[LDA] scheelite-type WBaO4 [I41/a, no. 88]: mean atomic volume = 15.8 Å3/atom
[PBEsol] stishovite (SiO2) [P42/mnm, no. 136]: mean atomic volume = 7.9 Å3/atom; vs lab value: volume = 7.75 Å³/atom (diffraction)
[PBEsol] HgCu2Ni [P4/mmm, no. 123]: mean atomic volume = 13.2 Å3/atom
[PBE] C40 NbSi2 [P6422, no. 181]: mean atomic volume = 14.8 Å3/atom; vs lab value: volume = 14.60 Å³/atom (diffraction)
[SevenNet-l3i5 (machine-learned potential)] AlInN2 [P3m1, no. 156]: mean atomic volume = 13.3 Å3/atom
[PET-OMAD-S (machine-learned potential)] AlNb2Ti [P4/mmm, no. 123]: mean atomic volume = 16.8 Å3/atom
[SCAN] wurtzite SiC, at 20 gigapascals: mean atomic volume = 9.5 Å3/atom; vs lab value: SiC (P63mc) at ambient pressure: volume = 10.34 Å³/atom (diffraction)
[SevenNet-l3i5+D3(BJ) (machine-learned potential)] NaN3 [R-3m]: mean atomic volume = 14.5 Å3/atom
[PET-OMAD-S+D3(BJ) (machine-learned potential)] HgBr2 [R-3m, no. 166]: mean atomic volume = 27.3 Å3/atom; vs lab value: HgBr2 (Cmc21): volume = 32.73 Å³/atom (diffraction)
[PET-OMAD-S (machine-learned potential)] A15 PtV3: mean atomic volume = 13.4 Å3/atom; vs lab value: volume = 13.89 Å³/atom (diffraction)
[EAM (force field)] Ta [Im-3m, no. 229]: mean atomic volume = 18.0 Å3/atom; vs lab value: volume = 18.01 Å³/atom (diffraction)
[PET-OMAD-S (machine-learned potential)] CaAl2Si2-type Cd2BaAs2: mean atomic volume = 26.8 Å3/atom
[LDA] Ga2IrLi [Fm-3m, no. 225]: mean atomic volume = 13.3 Å3/atom; vs lab value: volume = 13.53 Å³/atom (diffraction)
[PBEsol] cubic BaF2 [Fm-3m], -1% biaxial strain in the (111) plane: mean atomic volume = 19.3 Å3/atom; vs lab value: unstrained BaF2 (Fm-3m): volume = 19.86 Å³/atom (diffraction)
[PET-MAD-S 1.6 (machine-learned potential)] B2 AgMg [Pm-3m, no. 221], at 5 gigapascals: mean atomic volume = 16.8 Å3/atom; vs lab value: AgMg (Pm-3m) at ambient pressure: volume = 18.16 Å³/atom (diffraction)
[SevenNet-l3i5 (machine-learned potential)] K2CaF4 [I4/mmm]: mean atomic volume = 19.3 Å3/atom
[PBEsol] rocksalt CaS, at 2 gigapascals: mean atomic volume = 21.7 Å3/atom; vs lab value: CaS (Fm-3m) at ambient pressure: volume = 23.03 Å³/atom (diffraction)
[Tersoff (force field)] SiGe7 [P-43m, no. 215]: mean atomic volume = 22.3 Å3/atom
[MACE-MPA-0 (machine-learned potential)] anatase-type SnO2: mean atomic volume = 14.1 Å3/atom; vs lab value: SnO2 (P42/mnm): volume = 11.91 Å³/atom (diffraction)
[LDA] NbTaC2 [P-6m2, no. 187]: mean atomic volume = 12.7 Å3/atom
[optB88-vdW] GeSiC2 [R3m, no. 160], (0001) biaxial strain, ε = +2%: mean atomic volume = 12.4 Å3/atom
[PBEsol] BPSe4 [I-4]: mean atomic volume = 22.3 Å3/atom
[PBEsol] Rb [Im-3m], +1.6% biaxial strain in the (111) plane: mean atomic volume = 88.4 Å3/atom; vs lab value: unstrained Rb (Im-3m): volume = 87.10 Å³/atom (5 K, diffraction)
[PET-OMat-S (machine-learned potential)] SnIn3 [I4/mmm, no. 139]: mean atomic volume = 27.7 Å3/atom
[PET-OMAD-S (machine-learned potential)] Ru2MoNi [P-6m2]: mean atomic volume = 13.2 Å3/atom
[LDA] TiP-type ZrAs, (0001) biaxial strain, ε = -1%: mean atomic volume = 19.5 Å3/atom; vs lab value: unstrained ZrAs (P63/mmc): volume = 20.16 Å³/atom (diffraction)
[r2SCAN] B2 CuPd [Pm-3m, no. 221]: mean atomic volume = 13.2 Å3/atom; vs lab value: volume = 13.34 Å³/atom (diffraction)
[r2SCAN] AlGaAs2 [P3m1, no. 156], at 4 gigapascals: mean atomic volume = 21.8 Å3/atom
[LAK] B3 AlAs, uniaxially strained by +0.75% along [111]: mean atomic volume = 23.7 Å3/atom; vs lab value: unstrained AlAs (F-43m): volume = 22.67 Å³/atom (diffraction)
[PBEsol] CsBr2F [P4/mmm, no. 123], (001) biaxial strain, ε = +3%: mean atomic volume = 34.3 Å3/atom
[AM05] fcc Ag: mean atomic volume = 16.6 Å3/atom; vs lab value: volume = 16.87 Å³/atom (diffraction)
[SevenNet-l3i5 (machine-learned potential)] Mo3Nb [P2/m, no. 10]: mean atomic volume = 16.4 Å3/atom